First-principles data

Task: estimate the r²SCAN+D3(BJ) result for a freestanding sheet of MoSTe (bilayer, 0° twist, Te atop S).
Answer: binding energy per unit area between the two layers 0.297 J m⁻²

Task: estimate the r²SCAN+D3(BJ) result for Be₄IBr₆Cl [Pm, #6] (1/1 superlattice) (remark: doubtful).
Answer: hole effective mass (harmonic mean over directions) 3.631 mₑ

Task: estimate the PET-OMat-S (machine-learned potential) result for AlGaAsSb [Pm, #6] (3/3 superlattice).
Answer: ΔH_f -0.2 eV/atom

Task: estimate the r²SCAN+rVV10 result for a sheet of WSSe (remark: doubtful).
Answer: ionisation energy 5.3 eV

Q: What does PBEsol give for AlInGa₂Sb₄ [P3m1, #156] (1/1 superlattice) (remark: doubtful)?
A: The modulus of rigidity (Hill average) is 23.13 GPa, the aggregate Young's modulus Y (VRH) is 59.98 GPa, the elastic stiffness constant C11 is 79.47 GPa, the elastic stiffness constant C12 is 40.30 GPa, the elastic stiffness constant C13 is 25.10 GPa and the elastic stiffness constant C33 is 102.5 GPa.

Q: What does GW (G₀W₀@PBE) give for RbKCl2 [P4/mmm] (1 + 1 superlattice)?
A: The calculated energy gap is 7.4 eV.

Task: estimate the HSE06 result for a freestanding sheet of InGaS₂ (two stacked monolayers, same orientation, sulfur over hollow sites) (remark: doubtful).
Answer: ionisation energy 6.2 eV

Q: What does PBEsol give for Pd₂NiPtGe₄ [Pm, #6] (2/2 superlattice)?
A: The calculated energy gap is 0.0 eV.

Task: estimate the r2SCAN result for W₃Mo [P4₂/mmc, #131].
Answer: average DOS within approximately ±0.4 eV of the Fermi level 0.471 states/eV per atom

Q: What does PBE+D3(BJ) give for Cs₂Na₂TeS [P4mm, #99] (1/1 superlattice)?
A: The polycrystalline shear wave velocity is 1.596 km/s and the elastic-constant Debye temperature T_D is 163.4 K.

Task: estimate the PBE result for Sc₂TaNbO₈ [Cmmm, #65] (2/2 superlattice).
Answer: average bond length from Ta to its 6 closest atoms 2.011 Å

Task: estimate the PET-OMAD-S (machine-learned potential) result for Ga₂AlInAs₂Sb₂ [Pm, #6] (1/1 superlattice).
Answer: cell volume per atom 27 A^3/atom

Q: What does PBE+D3(BJ) give for a sheet of InS (two layers, parallel, S over a hollow)?
A: The lattice parameter a is 3.864 Å, the nearest-neighbor distance averaged over all atoms is 2.530 Å, the distance between the outermost atomic planes is 13.23 Å and the vertical separation of the two layer centers is 8.054 Å.

Q: What does PET-OMat-S (machine-learned potential) give for Hf₃Zr₃AlSn [R3, #146] (1/1 superlattice)?
A: The modulus of rigidity (Hill average) is 44.73 GPa, the aggregate Young's modulus Y (VRH) is 116.5 GPa, the highest zone-center phonon frequency of the computed cell is 226.9 cm^-1, the Hill-averaged Poisson ratio is 0.302, the longitudinal wave speed c_L in a polycrystal is 4.139 km/s and the polycrystalline shear wave velocity is 2.203 km/s.

Task: estimate the PBE+D3(BJ) result for a freestanding sheet of Bi₂Te₃ (bilayer, 0° twist, Te over deeper-lying Te).
Answer: lattice parameter a 4.356 Å, nearest-neighbor distance averaged over all atoms 3.093 Å, distance between the outermost atomic planes 17.71 Å and vertical separation of the two layer centers 10.16 Å

Task: estimate the PET-OMAD-S (machine-learned potential) result for Pb2Cd2Se2TeS [Pm] (1 + 1 superlattice).
Answer: ΔH_f -0.4 eV/atom

Q: What does PBE0@PBE give for a freestanding sheet of SnSSe (bilayer, 0° twist, Se atop S)?
A: The calculated energy gap is 2.1 eV.

Q: What does MACE-MPA-0 (machine-learned potential) give for MgCdHg₄Se₆ [C2, #5] (1/1 superlattice) (remark: doubtful: it relaxed to a cell whose proportions differ from the given one's by over 8%)?
A: The cell volume per atom is 29 A^3/atom.

Q: What does RPBE give for Mn2RhCo [Fm-3m] (remark: doubtful: it includes the strain energy of another functional's geometry)?
A: The ΔH_f is -0.1 eV/atom.

In experiments on AlLaO3 (amorphous), the band gap is 5.6 eV.
Task: estimate the PBEsol result for cubic AlLaO₃.
Answer: calculated energy gap 3.4 eV

Task: estimate the HSEsol result for a sheet of SnS2 (two layers, parallel, S over Sn).
Answer: calculated energy gap 2.1 eV

Task: estimate the PET-MAD-S 1.6 (machine-learned potential) result for Ca₂TeSe [P4/nmm, #129] (4/4 superlattice).
Answer: cell volume per atom 29 A^3/atom

Task: estimate the PBE result for CoIr [P3̄m1, #164] (3/3 superlattice).
Answer: ρ 16.01 g/cc, nearest-neighbor distance averaged over all atoms 2.553 Å, lattice parameter a 2.674 Å, unit cell dimension c 12.62 Å, average bond length from Ir to its 12 closest atoms 2.687 Å and average bond length from Co to its 12 closest atoms 2.597 Å

Q: What does SevenNet-0 (machine-learned potential) give for BaPbHf2O6 [P4/mmm]?
A: The incompressibility is 165 GPa.

Q: What does MS2 give for CsSnIBr₂ perovskite [P4/mmm, #123]?
A: The conduction-band effective mass is 0.07 mₑ.

Task: estimate the PBEsol result for In₃Ga₃P₅As [Cm, #8] (1/1 superlattice).
Answer: average bond length from In to its 4 closest atoms 2.519 Å and average bond length from Ga to its 4 closest atoms 2.417 Å

Q: What does PET-OMat-S (machine-learned potential) give for Nb4CN2 [I-4m2]?
A: The cell volume per atom is 12 A^3/atom.

Task: estimate the PBEsol result for Al₂Ga₂PAs₂Sb [Amm2, #38] (1/1 superlattice) (remark: doubtful: the gap is so narrow that the bands may be inverted).
Answer: conduction-band effective mass 0.06 mₑ

Q: What does PBE give for Cd₃ZnS₂Se₂ [Pm, #6]?
A: The hole effective mass (harmonic mean over directions) is 0.226 mₑ.

Task: estimate the AM05 result for ZrSnS₃Te [P2, #3] (2/2 superlattice) (remark: doubtful: it includes the strain energy of another functional's geometry).
Answer: ΔH_f -0.6 eV/atom

Measurements on CaBr2 (Pnnm) find a volume of 32.74 Å³/atom (diffraction).
Task: estimate the PBEsol result for CaBr₂ [Fm3̄m, #225].
Answer: cell volume per atom 29 A^3/atom

As measured, KTaO3 (Pm-3m) has a density of 7.013 g/cm³ (perovskite type, X-ray cell volume) and a = 3.989 Å (perovskite).
Q: What does PBE give for KTaO3 [Pm-3m]?
A: The ρ is 6.808 g/cc, the nearest-neighbor distance averaged over all atoms is 2.181 Å, the lattice parameter a is 4.029 Å and the average bond length from Ta to its 6 closest atoms is 2.014 Å.